fergusonite LaNbO4 (C2/c): theory against experiment

### Volume
| source | value | notes |
|---|---|---|
| DFT-HSE06 | 13.94 Å³/atom | calculated |
| DFT (LDA) | 13.18 Å³/atom | calculated |
| HISS | 13.69 Å³/atom | calculated |
| PET-OMat-S (machine-learned potential) | 14.51 Å³/atom | calculated |
| DFT-PBE | 14.44 Å³/atom | calculated |
| HSEsol | 13.43 Å³/atom | calculated |
| MACE-MPA-0+D3(BJ) (machine-learned potential) | 14.02 Å³/atom | calculated |
| RPBE | 14.91 Å³/atom | calculated |
| revPBE | 14.78 Å³/atom | calculated |
| DFT-PBEsol | 13.58 Å³/atom | calculated |
| DFT-r2SCAN | 13.99 Å³/atom | calculated |
| B3LYP | 14.59 Å³/atom | calculated |
| PBE0 | 13.91 Å³/atom | calculated |
| CHGNet 0.3.0 (machine-learned potential) | 14.39 Å³/atom | calculated |
| lab | 13.95 Å³/atom | diffraction |
| lab | 13.85 Å³/atom | diffraction |

### Thermal expansion at 300 K
| source | value | notes |
|---|---|---|
| PET-OMAD-S (machine-learned potential) | 6.995 10⁻⁶/K | calculated |
| DFT-PBEsol | 10.86 10⁻⁶/K | calculated |
| PBEsol, quasi-harmonic to first order | 12.5 10⁻⁶/K | calculated |
| lab | 15.3 10⁻⁶/K | fergusonite, 298 to 773 K, undoped, on cooling in moist Ar, dilatometry |
| lab | 15 10⁻⁶/K | monoclinic fergusonite-type, average below the monoclinic-tetragonal transition |

### Static dielectric constant
| source | value | notes |
|---|---|---|
| PBE0 | 23.8 | calculated |
| PBE+D3 | 25.1 | calculated |
| revPBE | 18.7 | calculated |
| DFT-r2SCAN | 23.7 | calculated |
| r2SCAN0 | 22.8 | calculated |
| r2SCAN+D3 | 23.5 | calculated |
| BLYP | 17.6 | calculated |
| HSEsol | 21.6 | calculated |
| DFT-PBEsol | 23.9 | calculated |
| DFT-HSE06 | 16.1 | calculated |
| DFT-PBE | 17.9 | calculated |
| DFT (LDA) | 21.4 | calculated |
| HSE06+D3 | 22.1 | calculated |
| r2SCANh | 23.4 | calculated |
| lab | 20 | ceramic, at microwave frequency |
| lab | 19.3 | powder, microwave dielectric measurement |